Compound  Space group  Case  Method  Remark  ω_max(Γ) [cm^-1]  observed
barium zinc tungstate  No. 225  -  BEEF-vdW  without LO-TO splitting  773  highest zone-centre phonon 822 cm⁻¹ (powder, Raman)
Mo1 S1 Te1  No. 8  [010] axis strained uniaxially by -3%  rVV10  without LO-TO splitting  391  -
Cs2NaInI4  P2/m  +1% biaxial strain in the (001) plane  PBEsol  without LO-TO splitting  107  -
Ag1 Au1 Cu2  No. 123  -  PET-OMAD-S (machine-learned potential)  without LO-TO splitting  207  -
In1 Pb1 Sb2  No. 166  -  HISS  without LO-TO splitting  108  -
Ag3 Ba1 Si1  No. 160  -  PBEsol  without LO-TO splitting  296  -
Cd2 Mg1 Te3  No. 156  -  PBEsol  without LO-TO splitting  255  -
Mg1 Rh1 Zn1  No. 189  -  PBEsol  without LO-TO splitting  264  -
strontium hexafluoroplumbate  No. 148  -  HSE06  without LO-TO splitting  574  -
ordered Cs0.5Rb0.5AuO2  No. 38  under 2 GPa pressure  HSE06  without LO-TO splitting  642  -
Ga2 Mg1 S3 Se1  No. 1  same cell size and shape as CdGa2S3Se  r²SCAN  without LO-TO splitting  351  -
Ag2 Ca1 S2  No. 164  -  r²SCAN  without LO-TO splitting  260  -
La1 Ni1 P2 Rh1  No. 119  -  PBEsol  without LO-TO splitting  333  -
NiAs-type aluminum phosphide  -  -  HSE06  without LO-TO splitting  463  -
Cu2 S1 Te2 Ti1  No. 12  -  PET-OMat-S (machine-learned potential)  without LO-TO splitting  309  -
Al1 N4 Nb1 W2  No. 156  -  PET-OMat-S (machine-learned potential)  without LO-TO splitting  807  -
Ca1 La2 N1 Si1  No. 123  -  HSE06  without LO-TO splitting  353  -
ordered Hf0.5Ti0.5GeO4  No. 82  -  r²SCAN  without LO-TO splitting  809  -
orthorhombic antimony triselenide  No. 62  biaxially strained by -3% in the (010) plane, cell otherwise fixed  r²SCAN+D3(BJ)  without LO-TO splitting  229  Sb2Se3 (Pnma): highest zone-centre phonon 213 cm⁻¹ (at 300 K, by Raman spectroscopy, on a single crystal)
Fe2 Mn1 Pd3  No. 123  same cell size and shape as MnFe2Co3  r²SCAN  without LO-TO splitting  324  -
Be1 Na1 P1  No. 187  -  r²SCAN  without LO-TO splitting  660  -
potassium orthovanadate  No. 121  -  r²SCAN  without LO-TO splitting  830  -
O6 Pb1 Sc2 Sn1  No. 146  ε_biax = +2% in the (0001) plane  HSE06  without LO-TO splitting  644  -
B1 Ga4 P5  No. 119  -  PET-OMat-S+D3(BJ) (machine-learned potential)  without LO-TO splitting  632  -
atokite (Pd3Sn)  -  biaxially strained by +3% in the (110) plane, cell otherwise fixed  r²SCAN  without LO-TO splitting  178  -
Pd1 Sb3 Ti2  No. 115  -  PET-OMAD-S (machine-learned potential)  without LO-TO splitting  233  -
PtCo3Si4  R3  -  PBEsol  without LO-TO splitting  406  -
Lu1 Mn1 N1 O1  No. 123  -  r²SCAN  not the ground state; without LO-TO splitting  509  -
Sr2HgO2Br2  C2/m  -  PBEsol  without LO-TO splitting  590  -
Cu1 Ga1 Mg1  No. 189  -  PET-OMat-S (machine-learned potential)  without LO-TO splitting  227  -
Co1 Ge1 Mg1  No. 129  ε_biax = +1.5% in the (001) plane  optPBE-vdW  without LO-TO splitting  270  -
In2Ga2S3Te  P3m1  -  MACE-MPA-0+D3(BJ) (machine-learned potential)  without LO-TO splitting  294  -